Calculated properties

compound	symmetry	case	expt.	functional	remark	result
rhombohedral BaSrTl$_2$I$_6$	R3	Te on the I site (site 1 of 2), with 8.33% tellurium	-	HLE16	-	calculated width of the largest electronic gap close to E$_F$ 3.202 eV; calculated E$_{gap}$ (HOMO-LUMO) 0.698 eV
beta′-molybdic anhydride	-	Mn on the Mo site (4-fold site), 1-in-8 replacement	undoped MoO3 (orthorhombic, Pnma): band gap 3.03 eV (powder, UV-vis diffuse reflectance)	HSE06	doubtful	calculated width of the largest electronic gap close to E$_F$ 1.864 eV